crystal, symmetry, case, theory, remark, result, experiment
NiPTe, "P3m1, trigonal", -, rVV10, -, electronic density of states near the Fermi level (within about 0.2 eV) 0.458 states/eV per atom; mean Fermi velocity ⟨vF⟩ 6.559 10⁵ m/s, -
VFe₃, "Pm3̄m, cubic", +0.5% [111] uniaxial strain, r²SCAN-L, doubtful, electronic density of states near the Fermi level (within about 0.2 eV) 1.010 states/eV per atom; mean Fermi velocity ⟨vF⟩ 2.300 10⁵ m/s; spin polarisation in the vicinity of the Fermi level -81.22 %; highest spin magnetic moment among all atomic sites 2.136 Bohr magnetons; ΔE vs. the undeformed cell -0.191 meV/atom; uniaxial stress (tension positive) -1.170 GPa, -
rock-salt ZrN, Fm-3m, +3% biaxial strain in the (111) plane, GGA-PBEsol, -, "electronic density of states near the Fermi level (within about 0.2 eV) 0.324 states/eV per atom; mean Fermi velocity ⟨vF⟩ 10.04 10⁵ m/s; isotropically averaged Drude plasma energy 8.536 eV; intraband plasma energy for polarisation parallel to the basal plane 8.471 eV; free-carrier plasma energy in the c direction 8.664 eV; product of resistivity and electron mean free path, averaged over directions 6.986 10⁻¹⁶ Ω m²", "ZrN (Fm-3m): plasma energy 7.66 eV (film, 295 K, Drude-Lorentz fit to published optical spectra), plasma energy 8.07 eV (film, 295 K, Drude-Lorentz fit to published optical spectra), plasma energy 8.07 eV (at room temperature, by spectroscopic ellipsometry, on an epitaxial film)"
Be₄IrTl, "F4̄3m, cubic", -, WC, -, electronic density of states near the Fermi level (within about 0.2 eV) 0.182 states/eV per atom, -
BaAg2Ga2, I4/mmm, -, r²SCAN-L, -, electronic density of states near the Fermi level (within about 0.2 eV) 0.533 states/eV per atom, -
Ta₂CrFe, "Fm3̄m, cubic", biaxially strained by +2% in the (001) plane, r²SCAN, -, electronic density of states near the Fermi level (within about 0.2 eV) 0.292 states/eV per atom; mean Fermi velocity ⟨vF⟩ 3.896 10⁵ m/s; ΔE vs. the undeformed cell 18.58 meV/atom; average in-plane stress (σxx + σyy)/2 (tensile > 0) 10.02 GPa, -
TaNbCN, "Pmma, orthorhombic", -, OFR2, -, electronic density of states near the Fermi level (within about 0.2 eV) 0.444 states/eV per atom, -
NbNi₄, "I4/m, tetragonal", -, HSE, -, electronic density of states near the Fermi level (within about 0.2 eV) 0.594 states/eV per atom; Hill-averaged shear modulus GH 75.86 GPa; VRH-averaged elastic modulus E 204.3 GPa; c11 303.8 GPa; c12 167.2 GPa; c13 192.3 GPa, -
IrIn₆, "P4/mmm, tetragonal", -, GGA-PBEsol, doubtful, electronic density of states near the Fermi level (within about 0.2 eV) 0.473 states/eV per atom, -
C16 Al₂Cu, -, -, SCAN, -, electronic density of states near the Fermi level (within about 0.2 eV) 0.329 states/eV per atom, -
Cu₂HgSnSe₂Te₂, "Fmm2, orthorhombic", -, rSCAN, -, electronic density of states near the Fermi level (within about 0.2 eV) 0.082 states/eV per atom, -
TiW₂Sb, "P4₂/mmc, tetragonal", -, r²SCAN, -, electronic density of states near the Fermi level (within about 0.2 eV) 0.490 states/eV per atom, -
Sr2ScWS3O3, Cm, -, HSE, "doubtful: a missing or small moment may come from starting with too little spin, or none", electronic density of states near the Fermi level (within about 0.2 eV) 0.224 states/eV per atom, -
ZrV2C, Cmcm, on the lattice of NbV2C, mBEEF, -, electronic density of states near the Fermi level (within about 0.2 eV) 0.728 states/eV per atom, -
Nb₄AsP₃, "Pmm2, orthorhombic", "biaxially strained by -4.5% in the (001) plane, cell otherwise fixed", HSE, -, electronic density of states near the Fermi level (within about 0.2 eV) 0.105 states/eV per atom; ΔE vs. the undeformed cell 115.6 meV/atom; average in-plane stress (σxx + σyy)/2 (tensile > 0) -28.31 GPa, -
CaAg₂Ge₂, "I4/mmm, tetragonal", -2% [110] uniaxial strain, LDA, -, electronic density of states near the Fermi level (within about 0.2 eV) 0.305 states/eV per atom, -
CaPt₃Si, "I4mm, tetragonal", -, mBEEF, -, electronic density of states near the Fermi level (within about 0.2 eV) 0.222 states/eV per atom, -
Ta2RuN, P-6m2, -, r²SCAN+rVV10, -, "electronic density of states near the Fermi level (within about 0.2 eV) 0.851 states/eV per atom; mean Fermi velocity ⟨vF⟩ 2.956 10⁵ m/s; isotropically averaged Drude plasma energy 4.583 eV; intraband plasma energy for polarisation parallel to the basal plane 5.317 eV; free-carrier plasma energy in the c direction 2.547 eV; product of resistivity and electron mean free path, averaged over directions 9.244 10⁻¹⁶ Ω m²", -
Y₂Si₃Al₃, "Pmmm, orthorhombic", -, HSE12s, "doubtful: the k-mesh, or the interpolation on it, may be too coarse", electronic density of states near the Fermi level (within about 0.2 eV) 0.419 states/eV per atom, -
ReVS₃Se, "P3m1, trigonal", -, optB88-vdW, -, electronic density of states near the Fermi level (within about 0.2 eV) 0.868 states/eV per atom, -
RuPdNi₂Ge₂, "P4mm, tetragonal", -, r²SCAN, -, "electronic density of states near the Fermi level (within about 0.2 eV) 0.681 states/eV per atom; isotropically averaged Drude plasma energy 2.532 eV; intraband plasma energy for polarisation parallel to the basal plane 2.452 eV; free-carrier plasma energy in the c direction 2.684 eV; product of resistivity and electron mean free path, averaged over directions 20.98 10⁻¹⁶ Ω m²; ρ0λ within the basal plane 21.70 10⁻¹⁶ Ω m²", -
MoC, "Cmcm, orthorhombic", -, HSE, -, electronic density of states near the Fermi level (within about 0.2 eV) 0.382 states/eV per atom; mean Fermi velocity ⟨vF⟩ 7.338 10⁵ m/s, -
Ir₅Co₃, "P4/mmm, tetragonal", -, HSE, -, electronic density of states near the Fermi level (within about 0.2 eV) 0.530 states/eV per atom; spin polarisation in the vicinity of the Fermi level -13.89 %; highest spin magnetic moment among all atomic sites 2.364 Bohr magnetons, -
CoRh4Ti5, P4/mmm, -, LDA, -, electronic density of states near the Fermi level (within about 0.2 eV) 1.275 states/eV per atom, -